{"compound": "Ta4Fe4Bi3Sb", "space_group": "P-43m", "method": "MACE-MPA-0 (machine-learned potential)", "shear modulus (Hill average) [GPa]": 48.16, "Young's modulus (Hill average) [GPa]": 133.2, "highest zone-centre vibration of the computed cell [cm⁻¹]": 263.8, "energy of mixing from TaFeSb and TaFeBi in the F-43m structure [meV/atom]": 0.599, "Poisson's ratio (Hill average)": 0.383, "longitudinal speed of sound in a polycrystal [km/s]": 4.379}
{"compound": "orthorhombic YScInN3", "space_group": "Imm2, no. 44", "method": "SevenNet-l3i5 (machine-learned potential)", "energy of formation [eV per atom]": -1.10}
{"compound": "trigonal ScGa3Al2N6", "space_group": "P3m1, no. 156", "system": "neutral Va_N (site 6 of 6), 36-atom supercell", "method": "LDA", "mean outward shift of the defect site's first shell of neighbours [Å]": -0.015, "largest shift of a host atom [Å]": 0.180}
{"compound": "In3P2As", "space_group": "P3m1", "system": "(11-20) surface, 4.2 Å film", "method": "LDA", "surface energy [J/m²]": 0.61}
{"compound": "trigonal In4ScAlAs2N4", "space_group": "P3m1, no. 156", "method": "r2SCAN", "density of states within about 0.4 eV of the Fermi level [states/eV per atom]": 0.164, "energy of mixing from In4ScAlN6 and In4ScAlAs6 in the P3m1 structure [meV/atom]": 252.6}
{"compound": "orthorhombic Ti2SiGe (100) surface", "space_group": "Pmn21, no. 31", "system": "film 7.3 angstroms in thickness", "method": "BLYP", "density of states within about 0.2 eV of the Fermi level [states/eV per atom]": 0.728}
{"compound": "rhombohedral In3Al2P5", "space_group": "R3m, no. 160", "method": "PBEsol", "volume [Å³ per atom]": 23.3}
{"compound": "beta-NaS", "space_group": "P63/mmc, no. 194", "system": "neutral Va_S, 32-atom supercell", "method": "r2SCAN", "largest shift of a host atom [Å]": 0.314}
{"compound": "CdHgSSe", "space_group": "R3m", "system": "(11-20) surface, 4.2 Å film", "method": "MACE-MPA-0 (machine-learned potential)", "surface energy [J/m²]": 0.15}
{"compound": "ScSb3Se2Te4", "system": "neutral Te_Se (3-fold site) in a sheet, 20-atom cell, μ_i = μ_i(pure element)", "method": "PBE", "defect formation energy [eV]": 0.53}
{"compound": "tetragonal Bi2O2S", "space_group": "I4/mmm, no. 139", "system": "N_O, substituted fraction x = 1/10", "method": "PBEsol", "net spin moment of the cell [μB]": 0.999, "largest spin moment on one atom [μB]": 0.127}
{"compound": "rhombohedral Ta2BP (11-20) surface", "space_group": "R-3m, no. 166", "system": "film 10.0 angstroms in thickness", "method": "revPBE", "work function [eV]": 4.16}
{"compound": "TaMoS4", "system": "P_S (next to 1 Mo and 2 Ta) in a sheet, doped with 6.25% phosphorus", "method": "PBE", "height between the outermost atoms [Å]": 3.147, "mean distance from the doped site to its 3 nearest neighbours [Å]": 2.440, "change in area per atom [%]": 0.031}
{"compound": "hexagonal NbSe2", "space_group": "P63/mmc, no. 194", "system": "nanosheet, 4-layer slab", "method": "PBE+D3(BJ)", "cleavage energy [J/m²]": 0.66}
{"compound": "Ge2Si3C3Sn2", "space_group": "R3m", "system": "(11-20) surface, 5.4 Å film", "method": "PBE", "calculated band gap [eV]": 0.00}
{"compound": "monoclinic AgAlAs2P2", "space_group": "C2, no. 5", "method": "r2SCAN", "lattice constant a [Å]": 10.29, "lattice constant b [Å]": 4.364, "lattice constant c [Å]": 7.291}
{"compound": "delta-HfN (001) surface", "system": "film 9.0 angstroms in thickness", "method": "PBEsol", "surface energy [J/m²]": 1.77}
{"compound": "alpha-cristobalite GeO2 (100) surface", "system": "film 7.4 angstroms in thickness", "method": "PBEsol", "electron affinity [eV]": 5.05}
{"compound": "orthorhombic CuAlH4 (100) surface", "space_group": "Cmmm, no. 65", "system": "film 8.8 angstroms in thickness", "method": "PBE", "surface energy [J/m²]": 0.90}
{"compound": "rhombohedral TiCrCN", "space_group": "R3m, no. 160", "system": "neutral Va_C, 28-atom cell, μ_i = μ_i(pure element)", "method": "SevenNet-0 (machine-learned potential)", "remark": "not the ground state", "defect formation energy [eV]": -0.26}
{"compound": "cubic Ca6BiSiN2", "space_group": "Fm-3m, no. 225", "method": "rev-vdW-DF2", "density of states within about 0.4 eV of the Fermi level [states/eV per atom]": 0.532}
{"compound": "rhombohedral BeSnAs2 (11-20) surface", "space_group": "R3m, no. 160", "system": "film 8.0 angstroms in thickness", "method": "LDA", "calculated band gap [eV]": 0.33}
{"compound": "monoclinic Tl3AsSe2S (010) surface", "space_group": "Cm, no. 8", "system": "film 14.4 angstroms in thickness", "method": "WC", "electron affinity [eV]": 3.48}
{"compound": "cubic PdSe2", "method": "PBE", "volume [Å³ per atom]": 20.5, "experiment": "PdSe2 (Pbca): volume = 21.20 Å³/atom (diffraction)"}